Computed values

Task: estimate the PBE result for the scandium aluminum nitride ScAl2N3 (I-4m2, tetragonal) (remark: doubtful).
Answer: hole effective mass (harmonic mean over directions) 1.806 mₑ

As measured, Li (P63/mmc) has a volume of 21.34 Å³/atom (78 K, diffraction).
Task: estimate the PBEsol result for hcp metallic lithium.
Answer: atomic volume 20.2 Å3/atom

Task: estimate the PBE result for C2GeW (P-4m2, tetragonal).
Answer: E_form 0.68 eV/atom

Q: What does CHGNet 0.3.0 (machine-learned potential) give for Ag (Fm-3m) (+1.5% biaxial strain in the (001) plane, other dimensions held)?
A: The energy relative to the unstrained structure is 4.044 meV atom⁻¹ and the average in-plane stress (tensile positive) is 2.392 GPa.